r2SCAN meta-GGA gives a sheet of SnSb2Te4 [R-3m] (1 layer) an IP of 4.99 eV. DFT-LDA gives the (11-20) face of CaGaGeH [P3m1, trigonal] (10.4 Å thin film) an IP of 4.26 eV. DFT (PBEsol) predicts that the (0 1 0) face of Ga4P2AsSb [Cm, monoclinic] (4.0 Å thin film) has an IP of 5.26 eV. PBE+D3(BJ) gives a two-dimensional structure of WMoSe4 [Pm, monoclinic] (1L nanosheet) an IP of 5.17 eV. Experimentally, CdSe (wurtzite, P63mc) has an ionisation energy of 6.5 eV. HSE06 hybrid DFT gives the (11-20) face of cadmoselite (cadmium selenide) (8.6 Å thin film) an IP of 6.41 eV. As measured, the (110) surface of GaAs (F-43m) has an ionisation energy of 5.47 eV ((110) face, 300 K, photoelectric threshold). HSE06@PBE gives the (1 1 0) face of GaAs (gallium arsenide) (12.1 Å thin film) an IP of 5.26 eV. Measurements on the (111) surface of Cu2O (Pn-3m) find an ionisation energy of 5.62 eV (cuprite, simple cubic, (111) face, 300 K, photoemission with 6 eV laser light). DFT (PBEsol) gives the (111) surface of Cu2O [Pn-3m] (4.9 Å film) an IP of 5.24 eV. r2SCAN meta-GGA gives a two-dimensional structure of BN (boron nitride) [P-6m2, hexagonal] (1L nanosheet) an IP of 6.03 eV. DFT (PBEsol) predicts that the (0 0 1) face of α-cristobalite-like carbon dioxide (5.6 Å thin film) has an IP of 9.02 eV. DFT (PBEsol) predicts that a slab model of the (100) surface of InGaO3 (slab thickness of about 13 Å, indexed in the ordered cell, In atoms nearest the surface replaced with Gd) has an IP of 5.89 eV. DFT (PBEsol) gives the (0 1 0) face of In3Al2P3As2 [Cm, monoclinic] (4.1 Å thin film) an IP of 5.51 eV. DFT (PBEsol) gives a two-dimensional structure of Zr3Se2S4 an IP of 6.05 eV.